{"compound": "Pt", "space_group": "Fm-3m", "system": "at 3 GPa", "method": "GFN1-xTB (tight binding)", "average volume per atom [Å³ per atom]": 17.0, "experiment": "Pt (Fm-3m) at ambient pressure: volume 15.08 Å³/atom (diffraction)"}
{"compound": "PdNi6Cu2Sn3", "space_group": "P-3m1", "method": "PET-OMat-S (machine-learned potential)", "ΔEf [eV atom⁻¹]": -0.17}
{"compound": "2H-CrSe2", "system": "+2% biaxial strain in the (0001) plane, other dimensions held", "method": "rev-vdW-DF2", "elastic strain energy [meV atom⁻¹]": 9.239, "mean in-plane stress σ∥ (positive = tensile) [GPa]": 3.869}
{"compound": "Cd2SSe", "space_group": "P3m1", "system": "+0.75% biaxial strain in the (0001) plane", "method": "SevenNet-l3i5 (machine-learned potential)", "elastic strain energy [meV atom⁻¹]": 0.778, "mean in-plane stress σ∥ (positive = tensile) [GPa]": 0.593}
{"compound": "PtAuSn2", "space_group": "P-3m1", "method": "PBE", "average volume per atom [Å³ per atom]": 22.2}
{"compound": "ordered WS0.25Se1.75", "space_group": "P3m1", "system": "-2% uniaxial strain along [11-20]", "method": "MACE-MPA-0+D3(BJ) (machine-learned potential)", "average volume per atom [Å³ per atom]": 20.0}
{"compound": "κ-Fe3AlC", "space_group": "Pm-3m", "method": "PBEsol", "DOS near EF (about ±0.2 eV) [states/eV per atom]": 1.015, "degree of spin polarisation around EF [%]": -49.63, "maximum local spin moment [μB]": 1.026}
{"compound": "ordered MgSn0.5Ge0.5O3", "space_group": "R3", "system": "-2% biaxial strain in the (11-20) plane", "method": "SCAN", "computed minimum direct band gap [eV]": 3.124}
{"compound": "PdNiGeSi", "space_group": "Pmn21", "method": "PBEsol", "longest Ge bond length in the first coordination shell [Å]": 2.795}
{"compound": "Ta2O5", "space_group": "Cm", "system": "+4.5% shear strain between [100] and [010]", "method": "r²SCAN", "remark": "doubtful: the result may have an error that comes from the set-up or the analysis", "longest O bond length in the first coordination shell [Å]": 2.536}
{"compound": "GeBiSbTe4", "space_group": "I-4m2", "method": "PET-MAD-S 1.6 (machine-learned potential)", "frequency of the lowest Γ-point optical mode (negative values denote imaginary frequencies) [cm⁻¹]": -107.7}
{"compound": "SrPb2Zr2Nb2O12", "space_group": "R-3m", "system": "on the lattice of Ba2SrZr2Nb2O12", "method": "PBE", "hole eff. mass (directional harmonic avg.) [m₀]": 1.594}